First-principles data

Formula	Space group	System	Method	Remark	Calculated band gap [eV]	experiment
Rh3AsP	I212121	-	HISS	-	0.00	-
Lu5ScWO12	P1	-	PBEsol	-	2.79	-
In2TiCl6	C2/m	-	HSE06	-	1.96	-
LaMoN3	Ama2	-	HSE06	-	1.86	-
MgZn2O3	I-4m2	-	HSE06	-	3.17	MgZn2O3 (alloy, P63mc): band gap 3.99 eV (film, optical transmission)
BaB2SiS6	P1	-	GW (G0W0 from HSE06)	-	4.38	-
Cu2Bi2O2SSe	P4mm	+2.4% uniaxial strain along [001]	HSE06+D3(BJ)	-	1.47	unstrained BiCuOS0.5Se0.5 (alloy, P4/nmm): band gap 0.89 eV (infrared diffuse reflectance)
In3P2As	I-4m2	-	HSE06	-	1.02	-
YPd4Ag	F-43m	-	HISS	-	0.00	-
ordered Sn0.375Ge0.625	P-4m2	biaxial ε_∥ = -0.75%, (110) plane	HISS	doubtful	0.35	-
ordered Mg0.5Hg0.5SnP2	I-4	+1.6% uniaxial deformation along [001], cell otherwise fixed	DD-RSH-CAM	-	1.18	-
ordered Cd0.25Zn0.75Te	R3m	uniaxially strained by +4.5% along [11-20]	PBE0	-	2.40	-
AuRh	P-6m2	on the lattice of IrRh	HSE06	-	0.00	-
Cu3Au-type Pt3In	-	uniaxially strained by +1.2% along [001]	LDA	-	0.00	unstrained Pt3In (Cu3Au type, Pm-3m): band gap 0 eV (a metal, no gap)
LiNO3	R32	-	r2SCAN0	-	6.06	-
ordered Cs2Si0.5Ge0.5S3	Cm	P = 4 GPa	HSE06	-	3.74	-
In5N2As3	I-4m2	-	r2SCAN+D3(BJ)-ATM	-	0.00	-
BeO	I4/m	-	WC	-	6.51	BeO (bromellite, P63mc): band gap 10.2 eV
ordered In0.6Al0.4As	I-4m2	-	HSE06	-	1.15	-
Ag2CdZrS4	I-42m	(100) biaxial strain, ε_∥ = -1.5%, ε_⊥ = 0	DD-r2SCANH	-	2.68	-
TiVZn4	F-43m	-	LDA	not the ground state	0.00	-
ordered Ti3RuZn0.5Cd1.5	I4mm	-	PBEsol	-	0.00	-
L21 MnCo2Ge	-	P = 2.5 GPa	HSE06	-	0.00	MnCo2Ge (L21 Heusler, Fm-3m) at ambient pressure: band gap 0 eV (metallic, no gap)
Mg2PbHg3Se3Te3	Cm	-	HISS	-	1.54	-